Calculated properties

Crystal; Space group; System; experiment; Theory; Remark; Average volume per atom [Å³ per atom]
TaLaO₄; Cmmm; -; TaLaO4 (Cmc21): volume = 13.70 Å³/atom (diffraction); SevenNet-l3i5 (machine-learned potential); -; 15.1
GaScYN₃; P3m1; biaxially strained by +1.5% in the (0001) plane; -; WC; -; 11.9
Pt₃PdGe₂Si₂; Pm; -; -; GGA-PBE; -; 16.1
InGaSb2; P3m1; at 6 GPa; -; PET-OMAD-S (machine-learned potential); -; 28.3
1T-HfSe₂; -; -; -; PBE+D3(BJ); -; 24.2
Au₄Cr; I4/m; ↑↓↑↓ spin stacking of (110) planes; -; GGA-PBE; -; 17.4
CrN; P6₃/mmc; -; CrN (Fm-3m): volume = 8.92 Å³/atom (diffraction); GGA-PBE; doubtful; 8.1
SnCdCu₂O₄; P4mm; -; -; r²SCAN+rVV10; -; 13.6
Fe₃RuW₂; Ama2; biaxially strained by +1% in the (010) plane; -; GGA-PBEsol; doubtful; 12.7
InZr₂C MAX phase; -; -; -; GGA-PBEsol; -; 17.9
HgZnCd₂Mg₂Te₆; C2; biaxially strained by -0.5% in the (100) plane; -; CHGNet 0.3.0 (machine-learned potential); -; 34.4
CuSrSb; F-43m; -; -; r²SCAN; -; 25.9
wurtzite AlSb; P6₃mc; -; AlSb (F-43m): volume = 28.86 Å³/atom (diffraction); GGA-PBEsol; -; 29.1
hcp Ir; P63/mmc; at 10 GPa; Ir (Fm-3m) at ambient pressure: volume = 14.15 Å³/atom (diffraction); DFT-LDA; -; 13.7
AlInAsSb; R3m; -; -; PBE+D3(BJ); -; 29.1
CdMgTe₂; I-42d; -; -; optB88-vdW; -; 34.9